Task: estimate the PBE+D3(BJ) result for a 2D slab of lanthanum tritelluride in Cmcm, no. 63 (layer count 2).
Answer: energy of cleavage 0.6 J m-2

Q: What does PBE give for Cu at the Zn position in a sheet of MgMnZn₂Cl₈ (1 in every 6 substituted) (remark: doubtful: the moment doesn't fit the electron count, so bands are partly filled on this k-mesh)?
A: The total magnetic moment per cell is 15.43 Bohr magnetons and the maximum atom-resolved spin moment is 4.290 Bohr magnetons.

Task: estimate the PBEsol result for delta′-LiAl₃ (111) in Pm3̄m, no. 221 (slab thickness = 11.6 Å).
Answer: mean NN distance 2.800 Å, slab thickness d between the centres of the outermost atoms 9.627 Å and closest atom–atom distance 2.774 Å

Task: estimate the PBE result for a neutral Al monovacancy in fluorite-type platinum dialuminide in Fm3̄m, no. 225 (periodic cell with 48 atoms).
Answer: DOS within ~0.4 eV of EF 0.385 states/eV per atom

Task: estimate the rev-vdW-DF2 result for Zr at the Ti position in beta-titanium(III) chloride (dopant: Zr, 16.7%).
Answer: lattice parameter along the a axis 6.203 Å, c 5.711 Å, average distance from the impurity site to the 6 nearest atoms 2.505 Å and relative change in volume per atom 2.220 %

Task: estimate the PBE+D3(BJ) result for a 2D slab of HfSSe in Cm, no. 8 (layer count 2).
Answer: energy of cleavage 0.4 J m-2

Q: What does rev-vdW-DF2 give for a neutral Se monovacancy in NbWSe₂Te₂ in P6̄m2, no. 187 (periodic cell with 24 atoms)?
A: The average outward movement of the atoms coordinating the defect site is 0.210 Å and the maximum host-atom displacement is 0.455 Å.

Q: What does PET-OMat-S (machine-learned potential) give for a neutral H interstitial defect in cubic zirconium mononitride (supercell size: 32 atoms, chemical potential limit: Zr-rich)?
A: The defect formation energy is 1.4 eV.

Q: What does r2SCAN give for substitutional N in carbon in Fd3̄m, no. 227 (1 in every 54 substituted)?
A: The computed width of the largest electronic gap close to EF is 3.403 eV and the computed energy gap between occupied and unoccupied states is 0.000 eV.
In experiments on undoped C (diamond, Fd-3m), the band gap is 5.48 eV (298 K).

Q: What does SCAN give for Cd at the Al position in rhombohedral lanthanum aluminum oxide (1 in every 8 substituted) (remark: doubtful: it includes the strain energy of another functional's geometry)?
A: The substitution energy E_sub is 9.0 eV.

Task: estimate the revTPSS result for the (110) surface of InN in F-43m (3.5 Å film) (remark: doubtful: it includes the strain energy of another functional's geometry).
Answer: surface energy σ 1.2 J m-2

Task: estimate the PBEsol result for ScTaGa₂As₂ in F222, no. 22.
Answer: lattice parameter along the a axis 5.083 Å, b lattice parameter 8.759 Å, c 8.968 Å, calculated density 8.570 g/cc, mean NN distance 2.671 Å and average distance from Sc to its 10 nearest neighbors 2.828 Å

Q: What does optB86b-vdW give for neutral antisite As on the Al sublattice (next to 1 As and 3 P) in Al₂PAs in R3m, no. 160 (periodic cell with 28 atoms)?
A: The computed energy gap between occupied and unoccupied states is 0.576 eV.

Task: estimate the r2SCAN result for the (110) surface of tetragonal GeS2 in I-42d (9.8 Å film).
Answer: computed band gap 2.3 eV
When bulk GeS2 (amorphous, glass) is measured, the optical gap is 3.2 eV (approximate).

Q: What does PBEsol give for the (0001) surface of Pt3In2 in P63/mmc (13.7 Å film)?
A: The mean NN distance is 2.715 Å, the slab thickness d between the centres of the outermost atoms is 11.60 Å and the closest atom–atom distance is 2.683 Å.

Task: estimate the LDA result for a 2D slab of α-lead monoxide in P4/nmm, no. 129 (thickness 1 layer).
Answer: ionisation energy 5.0 eV

Q: What does SevenNet-l3i5 (machine-learned potential) give for MgInAlO₄ (112̄0) in R3m, no. 160 (slab thickness = 5.0 Å)?
A: The surface energy σ is 1.2 J m-2.

Q: What does PBEsol give for BaCo₂As₂ (101) in I4/mmm, no. 139 (slab thickness = 7.3 Å)?
A: The computed band gap is 0.0 eV.
In the lab, bulk BaCo2As2 (I4/mmm) shows a band gap of 0 eV (metallic, no gap).

Q: What does LDA give for the (11-20) surface of MgBi in P-6m2 (3.6 Å film) (remark: doubtful: it includes the strain energy of another functional's geometry)?
A: The surface energy σ is 0.5 J m-2.

Task: estimate the rev-vdW-DF2 result for Mo₃ReS₅Te₂Se in Pm, no. 6.
Answer: ΔHf -0.6 eV/atom

Task: estimate the PBE result for a neutral H interstitial in C15 MgZn2 in Fd-3m (24-atom cell, Mg-rich).
Answer: defect formation energy 0.8 eV

Task: estimate the PBE result for HfNbZrTiO8 in I-4.
Answer: volume 11 Å³/atom

Task: estimate the PBEsol result for a neutral N monovacancy (site 3 of 4) in WMo₇N₈ in Pmm2, no. 25 (periodic cell with 32 atoms).
Answer: DOS within ~0.4 eV of EF 0.407 states/eV per atom

Q: What does PBEsol give for the (111) surface of L12 Au3Ag in Pm-3m (9.4 Å film)?
A: The work function φ is 5.1 eV.